DFT results

Sr-åkermanite (distrontium magnesium disilicate) (based on the r2SCAN crystal structure) was studied in B3LYP, where its calculated min. direct gap equals 7.00 eV.
NaCl-type strontium monosulfide was studied in BLYP, where its calculated min. direct gap equals 3.14 eV. Measurements on SrS (Fm-3m) find a smallest direct gap of 4.83 eV (NaCl type, single crystal, 2 K, direct gap at X point).
monoclinic BLiO3Sr [P2_1/c] was studied in r2SCAN0, where its calculated min. direct gap equals 7.66 eV.
Within DD-r2SCANH with spin-orbit coupling, tetragonal Br6TeTl2 [P4/mnc] (structure relaxed with r2SCAN+rVV10) is found to have a calculated min. direct gap of 3.13 eV. When it is measured, the optical gap is 2.06 eV (optical).
Within r2SCAN0, BaCu2GeS4 [P3121] (on the r2SCAN structure) is found to have a calculated min. direct gap of 3.33 eV. Experimentally, it has a band gap of 2.49 eV (UV-vis diffuse reflectance).
Within B3LYP, lawsonite (CaAl2Si2O7(OH)2·H2O) [Cmcm] is found to have a calculated min. direct gap of 7.41 eV.
Cs2Hg6S7 [P42nm] was studied in SCAN, where its calculated min. direct gap equals 0.84 eV. Experimentally, Cs2Hg6S7 (P42nm) has a band gap of 1.63 eV (single crystal, direct, undoped).
Within HISS, marcasite-type ruthenium diantimonide (based on the r2SCAN crystal structure) is found to have a calculated min. direct gap of 1.12 eV. Measurements on it find a smallest direct gap of 0.79 eV (orthorhombic marcasite-type, single crystal, along c, infrared reflectivity).
Within vdW-DF2, portlandite (calcium dihydroxide) is found to have a calculated min. direct gap of 4.00 eV.
triclinic NbI5 (niobium(V) iodide) [P-1] (structure relaxed with r2SCAN+rVV10) was studied in QSGW with the vertex, where its calculated min. direct gap equals 1.61 eV.
Within HSE, K3CdB5O10 [P21/c] (on the r2SCAN structure) (remark: it relaxed far from the starting structure) is found to have a calculated min. direct gap of 5.73 eV.
Within B3LYP, kesterite copper zinc tin sulphide is found to have a calculated min. direct gap of 1.53 eV.